Q: What does DFT (r2SCAN) give for a (010) film of FeCoNi (about 9 Å thick (on the ordered crystal's own axes))?
A: The total magnetic moment per atom is 1.82 Bohr magnetons per atom.

Task: estimate the DFT (r2SCAN) result for the (0 0 1) monoclinic hafnium oxide surface (13.2 Å thick film).
Answer: IP 7.36 eV

Q: What does r²SCAN+rVV10 give for a two-dimensional structure of niobium diselenide (P63/mmc, no. 194) (2L)?
A: The vacuum work function is 5.78 eV.
Experiment gives NbSe2 (P63/mmc) a work function of 5.9 eV.

Q: What does PET-OMat-S (machine-learned potential) give for a neutral Se antisite on the Mo site in Mo1 Se2 Te2 W1 (P3m1, no. 156) (relative to the pure elements, supercell of 24 atoms) (remark: doubtful: it includes the strain energy of another functional's geometry)?
A: The formation enthalpy is 3.61 eV.